Band gap: calculated and measured

Zr2CSe MAX phase (P63/mmc). Calculations give 0.00 eV with DFT-PBEsol, 0.00 eV with DFT-r2SCAN and 0.00 eV with DFT (LDA). Experiment gives 0 eV (211 MAX phase, hexagonal, metallic, no gap).

AgMo6Se8 (R-3). Calculations give 0.00 eV with DFT-r2SCAN, 0.00 eV with DFT-PBEsol and 0.00 eV with DFT-HSE06. In the lab it is 0 eV (Chevrel phase, a metal, no gap).

tetragonal TlInTe2 (I4/mcm). Calculations give 0.92 eV with DFT-r2SCAN, 0.47 eV with DFT (LDA) and 0.98 eV with DFT-HSE06. Experiment gives 0.86 eV (indirect).

NbBe12 (I4/mmm). Calculations give 0.00 eV with DFT-PBE and 0.00 eV with DFT-r2SCAN. In the lab it is 0 eV (metallic, no gap).